{"formula": "KGd2CuMo4O16", "sg": "C2/c, No. 15", "xc": "DFT-r2SCAN", "cell volume per atom [A^3/atom]": 13.5, "expt.": "volume 13.63 Å³/atom (diffraction)"}
{"formula": "Ba2CoAs2", "sg": "C2/m, No. 12", "xc": "r2SCAN+rVV10", "cell volume per atom [A^3/atom]": 29.3}
{"formula": "SrMnO(BO3)", "sg": "Pnma, No. 62", "xc": "r2SCAN+U+rVV10", "cell volume per atom [A^3/atom]": 11.5}
{"formula": "TlCuS2", "sg": "Pna21, No. 33", "xc": "DFT-PBE", "cell volume per atom [A^3/atom]": 23.1, "expt.": "TlCuS2 (I-42d): volume 21.87 Å³/atom (diffraction)"}
{"formula": "TlCu4Se3", "sg": "P4/mmm, No. 123", "xc": "DFT-r2SCAN", "cell volume per atom [A^3/atom]": 19.4}
{"formula": "NaScSe2", "sg": "Pmmn, No. 59", "xc": "DFT-r2SCAN", "cell volume per atom [A^3/atom]": 23.0}
{"formula": "UIr2As2", "sg": "P4/nmm, No. 129", "xc": "DFT-r2SCAN", "cell volume per atom [A^3/atom]": 18.1}
{"formula": "Ba2Ca2As2Te", "sg": "R-3m, No. 166", "xc": "r2SCAN+rVV10", "cell volume per atom [A^3/atom]": 35.5}
{"formula": "CaMg9O10", "sg": "Pmmm, No. 47", "xc": "DFT-PBEsol", "cell volume per atom [A^3/atom]": 9.8}
{"formula": "V2Mn4AlAs", "sg": "P4/mmm", "xc": "DFT-r2SCAN", "cell volume per atom [A^3/atom]": 14.1}
{"formula": "PtTe2", "sg": "P63/mmc", "xc": "r2SCAN+rVV10", "cell volume per atom [A^3/atom]": 31.7, "expt.": "PtTe2 (P-3m1): volume 24.43 Å³/atom (diffraction)"}
{"formula": "LiMgMn3N3", "sg": "P21/m, No. 11", "xc": "DFT-r2SCAN", "cell volume per atom [A^3/atom]": 12.0}
{"formula": "La3Pd3SbP2", "sg": "Cmcm", "xc": "DFT-r2SCAN", "cell volume per atom [A^3/atom]": 22.7}
{"formula": "iron diselenide (FeSe2)", "sg": "Cmce, No. 64", "xc": "DFT-r2SCAN", "cell volume per atom [A^3/atom]": 28.8, "expt.": "FeSe2 (Pnnm): volume 16.61 Å³/atom (diffraction)"}
{"formula": "lithium antimonide (Li3Sb)", "sg": "Fm-3m, No. 225", "xc": "DFT-PBE", "cell volume per atom [A^3/atom]": 17.6, "expt.": "volume 17.64 Å³/atom (diffraction)"}
{"formula": "In17Mo4S32", "sg": "Cmm2, No. 35", "xc": "DFT-r2SCAN", "cell volume per atom [A^3/atom]": 22.1}